Simulation summary

6H-SiC in P63mc, +2.4% biaxial strain in the (0001) plane | r²SCAN | atomic volume 11 Å³/atom [expt.: unstrained SiC (6-layer polytype, P63mc): volume 10.36 Å³/atom (diffraction)]
Sr₂Au₂AsPO₈ in Amm2 | PBEsol+D3(BJ) | atomic volume 14 Å³/atom
Ca₄AuCu in I422 | GGA-PBEsol | atomic volume 28 Å³/atom
Ti3HfAl8 in P3m1 | r2SCAN+SOC | atomic volume 16 Å³/atom
TiTa₂Ru in Immm | r²SCAN | atomic volume 16 Å³/atom
GeBi2Te4 in R-3m | GFN1-xTB (tight binding) | atomic volume 28 Å³/atom [expt.: volume 29.61 Å³/atom (diffraction)]
CaPd2Sn in R-3m, +1.5% uniaxial strain along [1-100] | GGA-PBEsol | atomic volume 20 Å³/atom
Sc₂GaN₃ in I4/mmm, (001) plane strained biaxially by +1% | HSE | atomic volume 11 Å³/atom
PdIn in Pm3̄m | LDA+SOC | atomic volume 17 Å³/atom
InGa₅BAs₇ in R3m, +1.5% uniaxial deformation along [0001] | r²SCAN | atomic volume 22 Å³/atom
Ti2WNi in Fm-3m, +1% uniaxial strain along [001] | MACE-MPA-0 (machine-learned potential) | atomic volume 15 Å³/atom
ScSbMn₂O₆ in R3 | GGA-PBEsol (remark: not the ground state) | atomic volume 11 Å³/atom
Ba₂Au in P3̄m1 | GGA-PBEsol | atomic volume 47 Å³/atom
Al₄SiO₈ in C2/m | GGA-PBEsol | atomic volume 10 Å³/atom
Ta₂ZrN₃ in P6₃/mmc | r²SCAN | atomic volume 11 Å³/atom
V₃Mo₂ in R3̄m, under 6 GPa pressure | PET-OMat-S (machine-learned potential) | atomic volume 14 Å³/atom